Calculated properties

Compound	Symmetry	Case	Theory	Remark	Result	measured
rock-salt SnSe	Fm-3m	(110) surface, 12.6 Å film	SCAN	-	electron affinity 3.84 eV	SnSe (orthorhombic (GeS-type, Pnma)): electron affinity 4.03 eV ((100) face, photoemission plus optical absorption)
orthorhombic Ti$_4$N$_4$Cl$_3$Br	Fmm2	2D sheet, 2-layer-thick film	r2SCAN+D3(BJ)	doubtful	electron affinity 6.09 eV	-
cubic ordered Ca$_{0.75}$Sr$_{0.25}$ (111) surface	Pm$\bar{3}$m	6.4 Å slab	PBEsol	-	theoretical band gap 0.00 eV	-
monoclinic ordered GaAs$_{0.5}$P$_{0.5}$ (010) surface	Cm	11.7 Å slab	r2SCAN	-	theoretical smallest direct gap 1.888 eV	GaAs0.5P0.5 (alloy, F-43m): smallest direct gap 2.04 eV (polycrystal, 1e+17 carriers per cm³, 300 K, electroreflectance)
monoclinic ordered W$_{0.6}$Mo$_{0.4}$ (110) surface	C2/m	8.4 Å slab	PBE	-	density of states within about 0.2 eV of the Fermi level 0.736 states/eV per atom	-
tetragonal Zn$_2$Cd$_3$S$_4$Te	I$\bar{4}$m2	-	HSE06	-	theoretical widest gap near the Fermi level 1.343 eV; theoretical gap between filled and empty levels 1.343 eV	-
Te	Pm-3m	-	optB88-vdW	-	bulk modulus 54 GPa	Te (P3121): bulk modulus 23 GPa (298 K, isothermal)
trigonal CuI (copper iodide)	P3m1	2D sheet, 4-layer-thick film	PBE+D3(BJ)	-	hole mass (harmonic mean over directions) 0.495 m_e	-
trigonal InVC$_2$	P3m1	-	LDA	-	density of states within about 0.4 eV of the Fermi level 0.372 states/eV per atom	-
1T-tin(IV) selenide	-	2D sheet, 1-layer	r2SCAN+D3(BJ)	-	electron affinity 5.21 eV	SnSe2 (P-3m1): electron affinity 5.18 eV (n-type)
monoclinic TiVSi$_4$	C2	point defect Mn$_\text{Ti}$, 1 in every 6 substituted	r2SCAN	doubtful	substitution energy 1.84 eV	-
monoclinic ordered W$_{0.5}$Mo$_{0.5}$O$_2$	Cm	-	PBE	doubtful	mean electron mass 0.63 electron masses	-
monoclinic Li$_4$SbVO$_6$	C2	neutral point defect O$_\text{i}$, 36 atoms per supercell, pure elements as reference	PBE	-	defect formation energy 1.75 eV	-
rhombohedral Al$_2$O$_3$ (aluminum oxide)	R$\bar{3}$	neutral point defect V$_\text{O}$, 40-atom simulation cell, Al-rich chemical potentials	PBE	-	defect formation energy 1.72 eV	-
Zn2SiO4	I-42d	-	HSE06	-	theoretical widest gap near the Fermi level 4.739 eV; theoretical gap between filled and empty levels 4.739 eV	Zn2SiO4 (willemite, R-3): band gap 5.4 eV
monoclinic ordered Mg$_{0.8}$Zn$_{0.2}$O (100) surface	C2/m	12.9 Å slab	r2SCAN	-	ionization potential 4.43 eV	-
rhombohedral ordered Sn$_{0.25}$Ge$_{0.625}$Si$_{0.125}$	R3m	neutral point defect V$_\text{Ge}$ (site 1 of 5), 32 atoms per supercell, pure elements as reference	SevenNet-0 (machine-learned potential)	-	defect formation energy -0.21 eV	-
rock-salt titanium monocarbide (110) surface	Fm$\bar{3}$m	7.6 Å slab	PBE	-	density of states within about 0.2 eV of the Fermi level 0.422 states/eV per atom	-
trigonal ZrSiC$_2$	P3m1	point defect Hf$_\text{Zr}$ (site 1 of 2), 1 in every 8 substituted	r2SCAN	-	lattice constant a 3.332 Å; lattice constant c 11.08 Å; mean distance from the doped site to its 4 nearest neighbours 2.129 Å; change in volume per atom -0.247 %	-
hexagonal Ga$_3$PAs$_2$ (10$\bar{1}$0) surface	P6$_3$mc	6.8 Å slab	HSE06@PBE	-	ionization potential 5.37 eV	-
trigonal B$_3$BiAsSb	P3m1	-	r2SCAN	doubtful	theoretical widest gap near the Fermi level 0.631 eV; theoretical gap between filled and empty levels 0.631 eV	-
orthorhombic Ti$_2$ZnSi (110) surface	Pmmm	4.5 Å slab	PBE	-	density of states within about 0.2 eV of the Fermi level 1.158 states/eV per atom	-
cubic Mo$_4$GaSe$_8$ (001) surface	-	15.2 Å slab	LDA	doubtful	work function 5.07 eV	-
Ni$_3$Fe	-	(111)-oriented film, ~8 Å thick, outermost Ni replaced by Pt	PBEsol	-	net moment 1.08 μB per atom	-
Fe3CoPdNi	Amm2	(010) surface, 7.1 Å film	LDA	-	work function 5.00 eV	-
CaCrF4	I4/mcm	-	r2SCAN	-	largest spin moment on one atom 3.744 μB	-
tetragonal Mn$_3$O$_4$ (trimanganese tetraoxide)	I4$_1$/amd	-	r2SCAN+rVV10	-	largest spin moment on one atom 4.279 μB	ordered moment 3.17 μB (hausmannite, for Mn, 29 K, octahedral B' site)
3R-TaS2	R3m	sheet, 1 layer	WC	-	density of states within about 0.2 eV of the Fermi level 0.744 states/eV per atom	-
trigonal VMoN$_2$ (10$\bar{1}$0) surface	P$\bar{3}$m1	4.8 Å slab	PBEsol	-	work function 4.66 eV	-
orthorhombic silicon disulfide	-	point defect P$_\text{S}$, 1 in every 24 substituted	PBE+D3	doubtful: it includes the strain energy of another functional's geometry	substitution energy 2.11 eV	-
HfCoSi	-	(110)-oriented film, film thickness ~8 Å, plane indexed on the ordered lattice	r2SCAN+rVV10	-	work function 3.84 eV	-
orthorhombic ordered Ge$_{0.5}$Si$_{0.5}$O$_2$ (100) surface	Pmn2$_1$	8.4 Å slab	HSE06@PBE	-	ionization potential 8.27 eV	-